Calculated properties

Within HSE06@PBE, α-beryllium sulfate is found to have a calculated electronic band gap of 9.07 eV.

trigonal Ru3PtNi3Ge4 (space group P3m1, No. 156) ((0001) in-plane biaxial strain of -0.75%) was studied in PBEsol, where its calculated electronic band gap equals 0.00 eV.

Within GW (G₀W₀@PBE), trigonal CaMg2Sb2 (space group P-3m1, No. 164) is found to have a calculated electronic band gap of 1.55 eV.

TiNbSi4 (space group Amm2) (+3% uniaxial strain along [001]) was studied in PBEsol, where its calculated electronic band gap equals 0.00 eV.

Within HSE06@PBE, corundum-type gallium oxide ((0001) in-plane biaxial strain of -1.6%) is found to have a calculated electronic band gap of 4.65 eV. In the lab, unstrained Ga2O3 (α, corundum, R-3c) shows a band gap of 5.1 eV.

tetragonal CdPbO2 (space group P4mm, No. 99) was studied in rev-vdW-DF2, where its calculated electronic band gap equals 1.42 eV.

trigonal IrCo2Si6 (space group P-3m1, No. 164) was studied in LDA, where its calculated electronic band gap equals 0.00 eV.

Within HSE06@PBE, monoclinic H2CdO2 (space group Cm, No. 8) (uniaxially strained by -1% along [100]) is found to have a calculated electronic band gap of 3.24 eV. In experiments on H2CdO2 (P-3m1), the band gap is 4.45 eV (nanostructure, 40 nm, optical absorption).

Within HSE06, rhombohedral ordered In1.5Ga0.5O3 (space group R3, No. 146) ((0001) in-plane biaxial strain of -2.4%) is found to have a calculated electronic band gap of 3.25 eV.

Within HSE06@PBE, Hf3ZrO8 (space group P-1) is found to have a calculated electronic band gap of 6.39 eV.

BaSrTiZrO6 (space group F-43m) (-2.4% biaxial strain in the (001) plane) was studied in PBEsol, where its calculated electronic band gap equals 2.39 eV.

chalcopyrite CuTlSe2 (ε_biax = +1.5% in the (001) plane, all other strains zero) was studied in HSE06, where its calculated electronic band gap equals 0.00 eV.

orthorhombic Sn2ZrTiO6 (space group Pmm2, No. 25) (uniaxially strained by -3% along [010]) was studied in rev-vdW-DF2, where its calculated electronic band gap equals 1.50 eV.

Within HSE06@PBE, monoclinic B12GeC2 (space group Cm, No. 8) (uniaxially strained by -2.4% along [001]) is found to have a calculated electronic band gap of 3.43 eV.

Within HSE03, Hf2ZrSi3O12 (space group P1) is found to have a calculated electronic band gap of 6.15 eV.

Within rev-vdW-DF2, trigonal WMoS2Te2 (space group P3m1, No. 156) (2 GPa) (remark: doubtful: the gap is so narrow that the bands may be crossed or inverted) is found to have a calculated electronic band gap of 0.07 eV.